TbNi2Si2 [I4/mmm] / r2SCAN / mean atomic volume: 14.8 Å³/atom; vs experiment: volume 14.95 Å³/atom (diffraction)
monoclinic ZnLi4TeO6 [C2/m] / r2SCAN, harmonic / lowest zone-center optical phonon frequency from r2SCAN (imaginary modes shown as negative): 92 cm^-1 / highest zone-centre mode frequency from r²SCAN, neglecting LO–TO splitting: 679 cm^-1 / r2SCAN frequency of the softest cell-doubling mode (imaginary shown as negative): 47 cm^-1 / r2SCAN most negative phonon frequency (0 if no imaginary modes): 0 cm^-1 / max. phonon freq. (r2SCAN): 771 cm^-1 / r2SCAN phonon frequency averaged over all modes: 375 cm^-1
cubic InBi3S6 [Ia-3] / r2SCAN+rVV10 / D_calc: 5.87 g/cm3 / formation energy with respect to competing phases: 63 meV per atom / crystal binding energy relative to isolated atoms: 3.33 eV/atom
tetragonal PbPd5RhMg5 (001) [P4/nmm] / RPBE / DFT (RPBE) adsorption energy for H*: -0.08 eV
monoclinic Bi5TlB10O24 [P2_1] / HSE06+D3 / calculated smallest direct gap: 3.42 eV / calculated band-gap energy (incl. SOC): 3.31 eV / D_calc: 6.32 g/cm3 / formation energy with respect to competing phases: 36 meV per atom
cubic AgSrAs [F-43m] / PBEsol / bulk elastic modulus: 55 GPa
monoclinic Be9C3N2 [P2/m], neutral point defect v_N, N-rich / r2SCAN / defect formation energy: 5.23 eV
Ba7Bi3 [I4/mmm] / r2SCAN+rVV10 / D_calc: 6.00 g/cm3 / formation energy with respect to competing phases: 75 meV per atom / crystal binding energy relative to isolated atoms: 3.17 eV/atom / total DOS at the Fermi energy: 0.64 per eV per atom